crystal, symmetry, case, functional, remark, result, experimental value
cubic PtSe, F4̄3m, -, SCAN, doubtful: it includes the strain energy of another functional's geometry, E_form 0.01 eV atom⁻¹, -
rhombohedral Ta₆NbC₇, R3̄m, at a pressure of 6 GPa, r²SCAN, -, mean atomic volume 11.0 Å³/atom, -
4H-Cu, P6₃/mmc, -, AM05, without LO-TO splitting, ω_max(Γ) 282 cm-1, -
monoclinic YInSc₈Ga₂N₁₂, C2/m, -, r²SCAN, -, E_form -1.58 eV atom⁻¹, -
CdI2-type CoI₂, -, -, PBEsol, not the ground state, net magnetization 0.93 μB per atom, -
cubic KRu₂S₆, Fd3̄m, at a pressure of 8 GPa, PBE, -, mean atomic volume 19.2 Å³/atom, -
orthorhombic PbSnSSe, Amm2, "-3% strain along [100], no Poisson relaxation", rev-vdW-DF2, -, harmonic mean of the directional hole effective masses 0.126 m₀; elastic strain energy 6.316 meV atom⁻¹; axial stress under uniaxial loading (tensile positive) -2.546 GPa, -
RuFeBr₆, -, "two-dimensional (2D) nanosheet, biaxially strained in plane by -0.8%", PBE, doubtful, vacuum work function 5.68 eV, -
Pd3Au3Sn2, Pmm2, at 8 GPa, r²SCAN, -, maximum first-shell bond length around gold 2.975 Å; relative volume variation -4.824 %, -
rhombohedral Y₃Pd₄, R3̄, -, PBEsol, -, D(E) averaged from about 0.4 eV below to about 0.4 eV above EF 0.524 states/eV per atom, -
orthorhombic KAlHf₂O₆, Amm2, -, MACE-MPA-0 (machine-learned potential), -, mean atomic volume 18.4 Å³/atom, -
rhombohedral TaW₂Fe₉, R3̄m, -, PBE, -, mean atomic volume 11.9 Å³/atom, -
Mo2SSe3, -, "sheet, +1.6% biaxial strain in its plane", LDA, doubtful, ionization energy 6.01 eV, -
3R-WS₂, R3m, "-2.25% biaxial strain in (0001), no Poisson relaxation", PET-OMat-S+D3(BJ) (machine-learned potential), -, elastic strain energy 16.87 meV atom⁻¹; half-trace of the in-plane stress tensor (compression negative) -7.091 GPa, -
InCrO3, Pna21, +1.6% biaxial strain in the (100) plane, MACE-MPA-0 (machine-learned potential), -, elastic strain energy 5.227 meV atom⁻¹; half-trace of the in-plane stress tensor (compression negative) 4.639 GPa, -
D019 Fe3Sn, P63/mmc, spins alternating (0001) planes, PBE, -, mean atomic volume 13.8 Å³/atom, Fe3Sn (P63/mmc): volume 13.98 Å³/atom (diffraction)